{"formula": "TaWIr10", "sg": "C2/m", "xc": "DFT (PBEsol)", "DOS within ~0.4 eV of EF [states/eV per atom]": 0.638, "arithmetic mean of the Voigt and Reuss shear moduli [GPa]": 226.0, "E_VRH [GPa]": 562.9, "Hill-averaged Poisson ratio": 0.245, "vL (polycrystal) [km/s]": 5.514, "transverse wave speed cT in a polycrystalline solid [km/s]": 3.204}
{"formula": "orthorhombic TiVP", "sg": "Pmmn, orthorhombic", "xc": "MS-B86bl", "DOS within ~0.2 eV of EF [states/eV per atom]": 0.579}
{"formula": "hexagonal CsLuO2", "sg": "P63/mmc, hexagonal", "xc": "DFT (LDA)", "mean clamped-ion dielectric constant": 4.326, "orientationally averaged refractive index in the long-wavelength limit": 2.080, "signed birefringence (nε − nω)": -0.049}
{"formula": "hexagonal ordered W0.25Mo0.75S2", "sg": "P-6m2, hexagonal", "case": "under +1.12% shear between [1-100] and [0001]", "xc": "rVV10", "energy difference ΔE with respect to the unstrained lattice [meV per atom]": 0.101, "shear stress σs [GPa]": 0.155}
{"formula": "NaLiIn2O4", "sg": "I-4", "xc": "DFT (r2SCAN)", "mean clamped-ion dielectric constant": 3.558, "orientationally averaged refractive index in the long-wavelength limit": 1.886, "signed birefringence (nε − nω)": 0.067}
{"formula": "rhombohedral LuLaC2", "sg": "R-3m, rhombohedral", "xc": "SevenNet-l3i5 (machine-learned potential)", "arithmetic mean of the Voigt and Reuss shear moduli [GPa]": 47.82, "E_VRH [GPa]": 128.0, "elastic constant C11 [GPa]": 190.0, "elastic constant C12 [GPa]": 93.29, "elastic constant C13 [GPa]": 103.2, "elastic constant C33 [GPa]": 211.7}
{"formula": "tetragonal HfCu5Al4", "sg": "P4/mmm, tetragonal", "xc": "SevenNet-0 (machine-learned potential)", "remark": "doubtful: it relaxed to a cell whose proportions differ from the given one's by over 8%", "lowest optical phonon frequency at Γ (imaginary shown as negative) [cm-1]": 49.57}
{"formula": "monoclinic Mg2Hf2GeO8", "sg": "C2, monoclinic", "xc": "MACE-MPA-0+D3(BJ) (machine-learned potential)", "remark": "without LO-TO splitting", "ω_max(Γ) [cm-1]": 680}
{"formula": "monoclinic ordered In0.5Ga0.5N", "sg": "Cm, monoclinic", "xc": "DFT (r2SCAN)", "atomic volume [Å^3/atom]": 13}
{"formula": "hexagonal lead(II) oxide", "sg": "P63/mmc, hexagonal", "xc": "PET-OMat-S (machine-learned potential)", "remark": "without LO-TO splitting", "ω_max(Γ) [cm-1]": 375}
{"formula": "rhombohedral MgHfN2", "sg": "R-3m, rhombohedral", "xc": "DFT (r2SCAN)", "unit cell dimension a [angstrom]": 3.173, "c lattice constant [angstrom]": 15.31, "calculated density [g/cc]": 8.616, "average nearest-neighbor distance [angstrom]": 2.213, "minimum distance from Mg to any other atom [angstrom]": 2.272}
{"formula": "trigonal CGe2Si5", "sg": "P3m1, trigonal", "xc": "DFT (LDA)", "DOS within ~0.2 eV of EF [states/eV per atom]": 0.072}
{"formula": "orthorhombic tungsten trioxide", "sg": "Pbcm, orthorhombic", "xc": "HISS", "atomic volume [Å^3/atom]": 14, "measured": "WO3 (P21/c): volume = 13.22 Å³/atom (diffraction)"}
{"formula": "ZrTiCu", "sg": "P4/nmm", "xc": "DFT (PBEsol)", "bulk resistivity × MFP, basal plane [10⁻¹⁶ Ω m²]": 12.37, "ρ0λ along c [10⁻¹⁶ Ω m²]": 19.41, "Hill-averaged Poisson ratio": 0.337, "vL (polycrystal) [km/s]": 5.264, "transverse wave speed cT in a polycrystalline solid [km/s]": 2.613, "Debye temperature from elastic constants [K]": 341.9}
{"formula": "Zn6HfO8", "sg": "Fm-3m", "xc": "DFT (r2SCAN)", "calculated density [g/cc]": 7.239, "average nearest-neighbor distance [angstrom]": 2.114, "unit cell dimension a [angstrom]": 8.623, "mean Hf-site bond distance (CN = 6) [angstrom]": 2.067}
{"formula": "rhombohedral La2GaNiO6", "sg": "R-3, rhombohedral", "xc": "DFT (PBEsol)", "atomic volume [Å^3/atom]": 11}